In9AlGa2Se12 [P31m] by vdW-DF2 (remark: doubtful: it includes the strain energy of another functional's geometry) -> formation energy -0.50 eV per atom
MgZnRh4O8 [F-43m] by SevenNet-l3i5 (machine-learned potential) -> GH 33.24 GPa, E_VRH 93.51 GPa, highest zone-center phonon frequency of the computed cell 623.7 cm⁻¹, νH 0.406, polycrystalline longitudinal elastic wave velocity vl 5.717 km/s, polycrystalline shear wave velocity 2.270 km/s
BaSrCuO3 [Imm2], (010) facet, 6.0 Å slab by DFT-LDA -> workfunction 3.05 eV
Te2As2S [C2/m], (010) facet, 7.7 Å slab by DFT (PBE) -> calculated minimum vertical band gap 0.795 eV
β-Ga2O3 [C2/m] by MACE-MPA-0+D3(BJ) (machine-learned potential) -> volume 10.7 A^3/atom [measured: volume = 10.44 Å³/atom (273 K, diffraction)]
GeSiO4 [Pmn21], (010) surface, 17.3 Å film by r2SCAN meta-GGA -> VBM depth below vacuum 8.81 eV
hexagonal BaCoO3 by SevenNet-0 (machine-learned potential) -> volume 13.7 A^3/atom [measured: BaCoO3 (P-6m2): volume = 13.11 Å³/atom (diffraction)]
rhombohedral Bi, (0001) facet, 7.7 Å slab by DFT (PBE) (remark: doubtful: it includes the strain energy of another functional's geometry) -> surface energy 0.14 J m⁻² [measured: Bi (phase not stated): mean surface energy = 0.55 J/m² (523 K)]
ordered Cs0.5Rb0.5H [P4/mmm] by DFT (PBEsol) -> highest zone-center phonon frequency of the computed cell 569.6 cm⁻¹, mixing enthalpy with respect to Fm-3m RbH and Fm-3m CsH 11.35 meV atom⁻¹
Ti2Te3S, sheet by DFT (PBEsol) -> a-axis length 3.391 Å, unit-cell parameter b 6.269 Å, average nearest-neighbour interatomic distance 2.573 Å, separation of the outermost nuclei along the surface normal 3.802 Å, average distance from Ti to its 6 nearest neighbors 2.683 Å
Al2O3 [R-3], P substituting for O, 1 in 24 by DFT (PBEsol) -> total spin magnetic moment of the cell 1 Bohr magnetons, maximum site-projected spin moment 0.320 Bohr magnetons
GaAlSb2 [R3m], neutral Ga-on-Sb antisite (next to 3 Al and 1 Ga), 28-atom cell, from the pure elements by DFT (PBE) -> defect formation enthalpy ΔHf 1.70 eV
KRbCu2Cl3Br3 [Cm] by DFT (PBEsol) -> total magnetic moment per atom 0.02 μ_B/atom
InGaAlSb3 [Imm2] by B3LYP -> calculated largest eigenvalue gap in the neighborhood of the Fermi level 1.437 eV, calculated occupied-unoccupied gap 1.437 eV
Al5P2As3 [I-4m2], (100) surface, 7.9 Å film by r2SCAN meta-GGA -> calculated band-gap energy 1.52 eV
H4MgCdO4 [C2/m], atomically thin sheet, 2-layer stack by r²SCAN+D3(BJ) -> VBM depth below vacuum 4.28 eV
CuAu-ordered AlGaAs2 [P-4m2] by r2SCAN meta-GGA -> volume 22.8 A^3/atom
zinc-blende InP, (110) facet, 6.2 Å slab by HSEsol -> conduction band minimum below the vacuum level 4.54 eV [measured: electron affinity = 4.4 eV ((110) face, derived from the photoelectric threshold)]
HfNiSi2 [Pmn2_1], (100) facet, 7.7 Å slab by DFT (PBE) -> workfunction 4.14 eV
Ni2Cu3 [Immm] by EAM (force field) (remark: without LO-TO splitting) -> top zone-centre optical mode 258 cm⁻¹
WMoS3Se [Pm], atomically thin sheet, 2-layer stack by GLLB-SC -> calculated band-gap energy 1.47 eV
Mg2Cd2STe3 [Pmm2], neutral Te vacancy (site 2 of 2), 32-atom cell by r2SCAN meta-GGA -> average outward displacement of the defect's nearest neighbors -0.214 Å, largest displacement of a host atom 0.872 Å
α-BiB3O6, neutral vacant oxygen site (site 2 of 3), 30-site supercell, all Δμ = 0 relative to the elemental phases by DFT (PBE) -> defect formation enthalpy ΔHf 4.64 eV
RhCo2 [P-3m1] by DFT (PBE) -> lowest q = 0 optical phonon frequency ν_opt (minus sign if imaginary) 103.7 cm⁻¹